Benchmark for NiSO3·6H2O (R3)

Volume
- calculated, r2SCAN+U+rVV10: 8.55 Å³/atom
- lab: 8.79 Å³/atom (diffraction)

Density
- calculated, r2SCAN+U+rVV10: 2.08 g/cm³
- lab: 2.027 g/cm³ (hexagonal, flotation)
- lab: 2.034 g/cm³ (hexagonal, X-ray diffraction)